According to DFT (r2SCAN), Ge2 In1 Th2 (P4/mbm, tetragonal) has a volume of 24.9 Å³/atom.
At the DFT (r2SCAN) level, As1 K2 Pd3 (P63/mmc, hexagonal) shows a volume of 20.3 Å³/atom.
As measured, B4 V3 (Immm) has a volume of 8.62 Å³/atom (295 K, diffraction). According to DFT (r2SCAN), B4 V3 (Immm, orthorhombic) has a volume of 8.4 Å³/atom.
At the DFT-PBE level, NaPt3 (Pm-3m) shows a volume of 15.8 Å³/atom.
At the DFT (r2SCAN) level, NaNbF6 (R-3) shows a volume of 17.6 Å³/atom.
According to DFT-PBE, P1 S1 Ti1 (Immm, orthorhombic) has a volume of 15.5 Å³/atom.
When CuS (P63/mmc) is measured, the volume is 16.96 Å³/atom (295 K, diffraction). According to DFT (r2SCAN), copper(II) sulphide (R-3m, rhombohedral) has a volume of 17.0 Å³/atom.
At the DFT (r2SCAN) level, half-Heusler ZrIrSb (treated as non-magnetic) shows a volume of 21.1 Å³/atom.
Experimentally, Ba2 Cl1 Cu1 O2 (R-3m) has a volume of 24.99 Å³/atom (diffraction). According to r2SCAN+rVV10, Ba2 Cl1 Cu1 O2 (R-3m, rhombohedral) has a volume of 24.6 Å³/atom.
Experimentally, CuSe (P63/mmc) has a volume of 19.31 Å³/atom (diffraction). According to DFT (r2SCAN), cupric selenide (F-43m, cubic) has a volume of 20.1 Å³/atom.
At the r2SCAN+rVV10 level, Pd2 Te4 Zr1 (P-3m1, trigonal) shows a volume of 23.6 Å³/atom.
In experiments on K2PaF7 (C2/c), the volume is 15.44 Å³/atom (diffraction). At the DFT (r2SCAN) level, potassium heptafluoroprotactinate(V) (C2/c, monoclinic) shows a volume of 15.3 Å³/atom.